Calculated properties

monoclinic C6H8N4S (P2_1/c, monoclinic) / r2SCAN+rVV10 / theoretical density 1.50 g/cm^3 / decomposition energy ΔE_d (compound minus competing phases) 116 meV atom⁻¹ / cohesive energy (E_coh) 4.70 eV/atom
hexagonal Zr5RuSb3 (11-20) surface (P6_3/mcm, hexagonal) / r2SCAN / WF 3.72 eV
CdZn4Se5 (I-4m2) / r2SCAN with spin-orbit coupling / r2SCAN valence-band split-off energy 0.364 eV / VBM spin splitting (r2SCAN) 0.000 meV / linear spin-splitting coefficient at the valence band maximum (r2SCAN) 0.01 eV Å / Rashba contribution to the spin texture at the valence band edge (r2SCAN) 0.00 % / r2SCAN spin splitting at the conduction band minimum 0.000 meV
monoclinic Li5Ni2Fe5O12 (C2, monoclinic) / r2SCAN+U / average volume per atom 9.0 A^3/atom
cubic double perovskite Ba2YBiO6 / r2SCAN+rVV10 / average volume per atom 15.8 A^3/atom [observed: volume = 15.73 Å³/atom (diffraction)]
hexagonal GdPd2Al3 (P6/mmm, hexagonal) / r2SCAN / shear modulus G 69 GPa / Young's modulus 174 GPa
orthorhombic Ca7Pt24GeO48 (Cmmm, orthorhombic) / PBEsol / bulk modulus B 202 GPa
monoclinic Ba7InTa16O48 (Cm, monoclinic) / B3LYP (remark: the magnetic order is undecided) / magnetic moment 0.01 μB per atom
cubic Co25Ni4 (I-43m, cubic), isolated Li solute atom / r2SCAN / Li solution enthalpy 0.01 eV / E_sol(Li) at the solubility limit 0.01 eV / change in supercell volume due to one Li atom 1.9 Å3
orthorhombic LiNb5Ru6 (Immm, orthorhombic) / r2SCAN / bulk modulus B 232 GPa
Sc5Ti3N8 (R-3m) / r2SCAN / shear modulus G 189 GPa / Young's modulus 450 GPa
CaGe3O4 (P-62c), (21-30) surface / r2SCAN / E_surf 0.44 J m⁻²
LaCd3As3 (Cmcm) / r2SCAN / magnetic moment 0.00 μB per atom
orthorhombic TaB (111) surface (Cmcm, orthorhombic) / r2SCAN+rVV10 / E_surf 3.66 J m⁻²
ruarsite (RuAsS) (P21/c) / r2SCAN+rVV10 / theoretical density 7.15 g/cm^3 / decomposition energy ΔE_d (compound minus competing phases) -17 meV atom⁻¹ / cohesive energy (E_coh) 4.89 eV/atom [observed: density = 7.08 g/cm³ (arsenopyrite type, 298 K, X-ray density)]
trigonal HfTiN (0001) surface (P-3m1, trigonal) / r2SCAN / E_surf 2.31 J m⁻²
trigonal BaCa(CO3)2 (P321, trigonal) / a hybrid's calculation of manganese's light (HSE06 ΔSCF on r2SCAN+U's structure, scaled to measurement) / E_em(Mn²⁺) 2.055 eV
hexagonal NbIrSi (P-62m, hexagonal), spin-paired calculation / r2SCAN / average volume per atom 14.8 A^3/atom [observed: NbIrSi (Pnma): volume = 14.76 Å³/atom (diffraction)]
tetragonal Ta4NiAl (001) surface (P4/nbm, tetragonal), spin-paired calculation / r2SCAN / E_surf 2.62 J m⁻²
BaGe2O5 (Cmce) / r2SCAN / ΔE_f -2.24 eV/atom
Cd3As2 (Ia-3) / r2SCAN+rVV10 / magnetic moment 0.00 μB per atom
monoclinic SrGa2O4 (P2_1, monoclinic) / HSE06 / calculated minimum direct energy gap 4.81 eV
trigonal InZr2Te4 (P-3m1, trigonal) / r2SCAN+rVV10 / magnetic moment 0.00 μB per atom
tetragonal Sc5Bi4Te (I4/m, tetragonal) / r2SCAN+rVV10 / ΔE_f -0.96 eV/atom
cubic Sc2Ti2O7 (Fd-3m, cubic) / DD-r2SCANH / calculated bandgap energy 4.31 eV
tetragonal Ba2CuWO6 (I4/mmm, tetragonal) / r2SCAN / theoretical density 7.61 g/cm^3 / decomposition energy ΔE_d (compound minus competing phases) 12 meV atom⁻¹ / cohesive energy (E_coh) 5.80 eV/atom
orthorhombic Ca2PtN2 (Immm, orthorhombic) / r2SCAN / theoretical density 6.72 g/cm^3 / decomposition energy ΔE_d (compound minus competing phases) 151 meV atom⁻¹ / cohesive energy (E_coh) 4.59 eV/atom
rhombohedral TlSbTe2 (0001) surface (R-3m, rhombohedral) / r2SCAN+rVV10 / E_surf 0.33 J m⁻²
ScAsS (P4/nmm), (001) surface / r2SCAN / E_surf 0.59 J m⁻²
tetragonal CaPbTe2 (P4/mmm, tetragonal) / HSE06 / calculated bandgap energy 1.39 eV
tetragonal FeNi4Pt4 (I4/mmm, tetragonal), neutral missing Fe atom, Fe-rich conditions / r2SCAN / E_form 2.31 eV
hexagonal Ca4Mg3H14 (P-62m, hexagonal) / r2SCAN / magnetic moment 0.00 μB per atom